Compound & Symmetry & Theory & Atomic volume [Å³/atom] & expt. \\
\hline
monoclinic Ce8 S17 V1 & C2/m & DFT-r2SCAN & 23 & - \\
RuTe8Cl2 & C2/c & r2SCAN+rVV10 & 30 & - \\
monoclinic Ba1 Fe4 O11 Ti2 & C2/c & r2SCAN+U & 11 & - \\
orthorhombic Ba5 Ca1 Mg6 & Immm & DFT-r2SCAN & 40 & - \\
trigonal Cr1 F6 Mg1 & P312 & r2SCAN+U & 11 & Cr1 F6 Mg1 (R-3): volume 12.29 Å³/atom (diffraction) \\
K3AuH4 & Pmmn & DFT-r2SCAN & 18 & - \\
Cs2TlNpBr6 & Pmmn & r2SCAN+U & 45 & - \\
orthorhombic Fe3 Si4 Zr2 & Cmce & DFT-r2SCAN & 14 & - \\
triclinic Ag4 Au7 Ge1 & P$\bar{1}$ & DFT-r2SCAN & 18 & - \\
RbTl2TaF8 & P2/m & DFT-r2SCAN & 21 & - \\
hexagonal Mg2 Mn1 Ni3 & P6$_3$/mmc & DFT-r2SCAN & 14 & - \\
orthorhombic In4 Rh2 Sc5 & Pbam & DFT-r2SCAN & 20 & - \\
MoI3 & P63/mcm & r2SCAN+U+rVV10 & 38 & - \\
hexagonal Ag1 Ba1 Pd1 & P$\bar{6}$m2 & DFT-r2SCAN & 28 & - \\
hexagonal Ga4 Ni6 Sr1 & P$\bar{6}$m2 & DFT-r2SCAN & 14 & - \\
Ag2Mn2Fe(PO4)3 & C2 & r2SCAN+U & 11 & - \\
monoclinic Mg2 Nb1 Pd8 & C2/m & DFT-r2SCAN & 15 & - \\
orthorhombic Cd1 P3 & Pmmn & DFT-r2SCAN & 21 & - \\
orthorhombic In3 Mg8 Ni2 & Cmmm & DFT-r2SCAN & 21 & - \\
orthorhombic Sr1 Zn3 & Cmcm & DFT-r2SCAN & 22 & - \\
HfRuPtCu & Pmmm & DFT-r2SCAN & 15 & - \\
orthorhombic Al1 Au2 & Cmc2$_1$ & DFT-r2SCAN & 17 & - \\
monoclinic Cr2 Fe1 K1 O9 & P2$_1$/m & r2SCAN+U & 15 & - \\
cubic Ti & Fm$\bar{3}$m & DFT-r2SCAN & 17 & Ti (P63/mmc): volume 17.66 Å³/atom (diffraction) \\